First-principles data

According to DFT (PBEsol), F6NaPdTl2 (I4/mmm) has a volume of 15.6 Å³/atom.

According to DFT (PBEsol), CaMgCo3O8 (Cm) has a volume of 10.3 Å³/atom.

At the PET-OMAD-S (machine-learned potential) level, Ti2Mo3Si4 (P21/c) shows a volume of 14.5 Å³/atom.

According to PET-OMat-S (machine-learned potential), AuBaPd2 (R-3m) has a volume of 25.5 Å³/atom.

Experiment gives AgHgIS (Pmma) a volume of 29.06 Å³/atom (diffraction). At the PET-OMat-S (machine-learned potential) level, AgHgIS (Pmma) shows a volume of 30.9 Å³/atom.

According to DFT (r2SCAN), YHf2N3 (P-3m1) has a volume of 12.4 Å³/atom.

According to DFT (r2SCAN), Al4CoIrRh (Amm2) has a volume of 14.1 Å³/atom.

According to hybrid DFT (HSE06), Mg4Se4SnTe (Cm) has a volume of 29.3 Å³/atom.

At the r²SCAN+rVV10 level, Bi3SScSe4Te (Cm) shows a volume of 28.5 Å³/atom.

When MoPt2 (Immm) is measured, the volume is 14.77 Å³/atom (diffraction). According to DFT (PBEsol), MoPt2 (Immm) has a volume of 14.9 Å³/atom.

At the DFT (PBEsol) level, Ag3B2GaO12Zn6 (I222) shows a volume of 11.1 Å³/atom.

At the mBEEF level, HfSb4Ta3 (R3) shows a volume of 19.6 Å³/atom.

According to PET-MAD-S 1.6 (machine-learned potential), AlCu6Ti (Pmm2) has a volume of 12.3 Å³/atom.

At the DFT (r2SCAN) level, Al2Co4ScZr (P4/mmm) shows a volume of 13.6 Å³/atom.

According to SOGGA11, Al3Rh2 (P-3m1) has a volume of 15.5 Å³/atom.

According to DFT (PBEsol), B6NbW2 (R-3m) has a volume of 8.8 Å³/atom.

At the SOGGA11 level, GeTaTi (I4/mmm) shows a volume of 17.8 Å³/atom.

At the DFT (r2SCAN) level, InAlO3 (R3c) shows a volume of 10.2 Å³/atom.

According to PET-MAD-S 1.6 (machine-learned potential), Y2PSe (Cmcm) has a volume of 23.8 Å³/atom.

At the SevenNet-l3i5 (machine-learned potential) level, O8Sn3Sr2 (C2/m) shows a volume of 15.5 Å³/atom.

At the DFT (r2SCAN) level, IrLi2Si3 (P63/mmc) shows a volume of 14.1 Å³/atom.

At the vdW-DF2 level, Mo2Se4Te4TiW (Cm) shows a volume of 26.9 Å³/atom.

According to DFT (r2SCAN), Hf3N (P6322) has a volume of 17.3 Å³/atom.

According to hybrid DFT (HSE06), FrAgSnCl5F (P1) has a volume of 33.0 Å³/atom.